Crystal, Symmetry, System, experiment, Functional, Remark, Result
trigonal Re₂SiO₆, P-31m, -, -, HSE06, -, calculated electronic band gap 1.1 eV
ZnAl2Te4, I-4, wavelength: 193, -, "HSE06 with independent particles, at long wavelengths", -, long-wavelength refractive index (HSE06-IPA) 2.63; HSE06 independent-particle birefringence in the long-wavelength limit 0.004
tetragonal strontium tin telluride SrSn₄Te₅, I4, -, -, r2SCAN+rVV10, -, E_form -0.6 eV/atom
CdZnAs4, Pc, (010) surface, -, r2SCAN+rVV10, -, specific surface energy 0.7 J/m²
BiIrSe, P213, -, -, "Meep, on r2SCAN with the gap of HSE06", -, wire-grid polarizer extinction ratio at 365 nm 46.1 dB; transmission of the wire grid at 365 nm 61 %
tetragonal RbBa₂GeO₄F, I4/mcm, (112) facet, -, r2SCAN, -, specific surface energy 0.7 J/m²
CsCl-type MgTl, -, -, -, r2SCAN, -, shear modulus 5 GPa; Young modulus 15 GPa
Fe2Ga2As2O9, Pbam, "temperature: 300, mass of: Ga, mass: 27.0", -, "Boltzmann equation in r2SCAN+U, with Ga's mass set to 27", without scattering by spins, "directionally averaged κL at 300 K from the r2SCAN+U phonon BTE with one element's mass altered 6.74 W/(m K); largest principal value of the r2SCAN+U BTE lattice thermal conductivity tensor at 300 K after mass substitution on one element 8.88 W/(m K); κ_lat along the lowest-conductivity axis (T = 300 K, BTE, r²SCAN+U, mass of one atomic species changed) 4.60 W/(m K); max/min anisotropy of κ_lat at 300 K from the r2SCAN+U phonon BTE with mass substitution on one element 1.93; average isotopically pure lattice thermal conductivity at 300 K (BTE, r2SCAN+U, atomic mass of one element modified) 6.80 W/(m K); r²SCAN+U phonon BTE thermal conductivity in the a direction at 300 K with a modified mass for one atomic species 4.60 W/(m K)"
La2Bi2Ti2O3, I4/mmm, -, -, r2SCAN, -, E_form -2.3 eV/atom
trigonal magnesium zinc nickel oxide MgZnNiO₃, P3m1, -, -, r2SCAN, -, bulk modulus B0 191 GPa
monoclinic manganese scandium nitride MnScN₂, C2/m, -, -, r2SCAN, -, V/N 10 Å³ per atom
orthorhombic MgSnSbAs, I2₁2₁2₁, (012) facet, -, r2SCAN, -, specific surface energy 0.6 J/m²
rhombohedral InGeAsSe, R3m, -, -, HSE06+D3, -, calculated electronic band gap 0.7 eV
hexagonal Ti₃B₄C, P6₃/mmc, spin-orbit: if heavy, -, "phonons alone in r2SCAN, at 300 K", -, "phonon-limited electrical resistivity at 300 K 8.10 micro-ohm cm; r2SCAN electron mean free path at 300 K, including any spin-orbit correction 32.8 nm"
tetragonal yttrium rhodium boride YRh₄B₄, P4₂/n, -, -, r2SCAN, -, "product λ⟨ω²⟩ of EPC constant and mean square phonon frequency in r2SCAN, with any SOC correction 356 meV²; logarithmic average phonon frequency ω_log in r2SCAN, including any spin-orbit correction 21.0 meV"
beta-Y2Si2O7, C2/m, temperature: 300, "thermal conductivity 6.3 W/(m K) (polycrystal, 295 K, steady-state thermoreflectance)", "Boltzmann equation in PET-MAD, on a structure that the potential relaxed and DFT didn't", -, "average lattice thermal conductivity at 300 K from the Boltzmann transport equation with a machine-learned potential 8.53 W/(m K); maximum directional lattice thermal conductivity κ_lat at T = 300 K (BTE with MLIP force constants) 10.97 W/(m K); smallest eigenvalue of κ_lat (ML potential, phonon BTE, T = 300 K) 6.56 W/(m K); lattice thermal conductivity anisotropy ratio κ_max/κ_min at 300 K (BTE, machine-learned potential) 1.67; orientation-averaged phonon thermal conductivity at 300 K excluding phonon-isotope scattering (BTE with MLIP force constants) 8.54 W/(m K); mean frequency-normalised phonon linewidth at 300 K from MLIP-based Boltzmann transport 1.77 %"